Computed values

formula, symmetry, system, theory, remark, result, measured
NbTaV₂O₈, "C2/m, No. 12", biaxially strained by +3% in the (100) plane, DFT-LDA, -, longest O–X distance (X = first-shell neighbor) 2.014 Å; strain perpendicular to the (100) plane -4.106 %, -
AlW₆SiC₄, "P6̄m2, No. 187", "uniaxial ε_[11̄00] = +2%, ε⊥ = 0", MACE-MPA-0 (machine-learned potential), -, strain energy 5.048 meV/atom; uniaxial stress σ (positive in tension) 6.476 GPa, -
rocksalt AgCl, "Fm3̄m, No. 225", uniaxial strain ∥ [110]: -0.75%, DFT (PBEsol), -, me* 0.25 m0, unstrained AgCl (Fm-3m): electron mass = 0.43 m_e
Ni₂VLa₆Tm, "P4/mbm, No. 127", -, DFT (PBE), -, heat of formation -0.07 eV per atom, -
MoWS₂Se₂, "P3m1, No. 156", -, optB88-vdW, doubtful: it includes the strain energy of another functional's geometry, heat of formation -0.78 eV per atom, -
In₂AsP, "P4̄m2, No. 115", "ε_biax = +2.4% in the (001) plane, all other strains zero", PET-OMAD-S (machine-learned potential), -, softest optical mode frequency at q = 0 (negative if unstable) 62.20 cm^-1, -
V₄CaO₇, "C2/c, No. 15", -, PBE+U, -, heat of formation -2.58 eV per atom, -
SnPbSeTe, "P4/mmm, No. 123", uniaxial strain ∥ [110]: +1%, DFT (PBEsol), -, strain energy 1.124 meV/atom; uniaxial stress σ (positive in tension) 1.248 GPa, -
wurtzite ZnSe, "P6₃mc, No. 186", "ε_biax = +3% in the (0001) plane, all other strains zero", GLLB-SC, -, hole effective mass mh* harmonically averaged over directions 0.272 m0, unstrained ZnSe (F-43m): hole mass = 0.6 m_e (density-of-states)
NbIr3, Pm-3m, on the lattice of ZrIr3, MACE-MPA-0 (machine-learned potential), -, arithmetic mean of the Voigt and Reuss shear moduli 175.1 GPa; E_Hill 434.1 GPa; elastic stiffness coefficient c11 486.6 GPa; elastic stiffness coefficient c12 173.2 GPa; elastic stiffness coefficient c44 188.6 GPa; νH 0.239, -
ZrNbSiO₆, "P3m1, No. 156", -, MACE-MPA-0 (machine-learned potential), without LO-TO splitting, highest Γ-point phonon frequency 778 cm^-1, -
zinc-blende InSb, F-43m, -1% uniaxial strain along [110], DFT (PBE), -, calculated density 5.402 g/cm³; mean nearest-neighbour distance 2.866 Å; minimum distance from Sb to its nearest neighbors 2.866 Å; longest Sb–X distance (X = first-shell neighbor) 2.872 Å; avg. transverse strain εT 0.277 %, "unstrained InSb (cubic, F-43m): density = 5.78 g/cm³"
Zn₂Ta, "Fd3̄m, No. 227", -, revPBE, -, softest optical mode frequency at q = 0 (negative if unstable) 104.8 cm^-1, -
wurtzite CdS, P63mc, -, DFT (PBEsol), -, theoretical Eg (direct) 1.077 eV, "band gap = 2.41 eV (wurtzite, direct)"
magnetite (Fe3O4), Fd-3m, +1% uniaxial strain along [001], DFT (PBEsol), -, calculated density 5.431 g/cm³; mean nearest-neighbour distance 1.905 Å; minimum distance from O to its nearest neighbors 1.857 Å; longest O–X distance (X = first-shell neighbor) 2.041 Å; avg. transverse strain εT -0.370 %, "unstrained Fe3O4 (spinel, Fd-3m): density = 5.24 g/cm³ (X-ray density)"
InSc₆N₇, "R3̄m, No. 166", -, MACE-MPA-0 (machine-learned potential), without LO-TO splitting, highest Γ-point phonon frequency 623 cm^-1, -
TiNiSi, P-62m, -, r2SCAN meta-GGA, -, cell volume per atom 13.0 Å³/atom, TiNiSi (Pnma): volume = 13.19 Å³/atom (diffraction)
NbWMoSi6, Fmm2, "+1.6% biaxial strain in the (001) plane, other dimensions held", PET-MAD-S 1.6 (machine-learned potential), -, strain energy 10.50 meV/atom; ⟨σ∥⟩ (tension positive) 7.364 GPa, -
Ge₃Si₃P₄As₂, -, "two-dimensional (2D) nanosheet, +2% equibiaxial in-plane strain", HSE06@PBE, doubtful, VBM depth below vacuum 5.94 eV, -
paratellurite (TeO₂), -, uniaxial strain ∥ [110]: -3.6%, r2SCAN meta-GGA, -, theoretical VBM–CBM gap 3.29 eV, "unstrained TeO2 (P41212): band gap = 3.58 eV (powder, 295 K, diffuse reflectance)"
ZrHf₃Si₄S₄, "I4mm, No. 107", biaxially strained by -0.8% in the (100) plane, CHGNet 0.3.0+D3(BJ) (machine-learned potential), -, strain energy 1.924 meV/atom; ⟨σ∥⟩ (tension positive) -2.229 GPa, -
zinc-blende GaP, F-43m, -1% uniaxial strain along [110], GFN1-xTB (tight binding), -, softest optical mode frequency at q = 0 (negative if unstable) 300.6 cm^-1, -
Pb2SSe, P4/nmm, +1.5% biaxial strain in the (001) plane, DFT (PBEsol), -, cell volume per atom 27.9 Å³/atom, -
SnCaO₃, "Pm3̄m, No. 221", lattice parameters set to CaTiO₃ values, DFT (PBEsol), -, me* 0.30 m0, -